Simulation summary

Task: estimate the HSE06 result for ilmenite BiNaO3 (R-3).
Answer: calculated energy gap 2.65 eV
As measured, it has a band gap of 2.6 eV.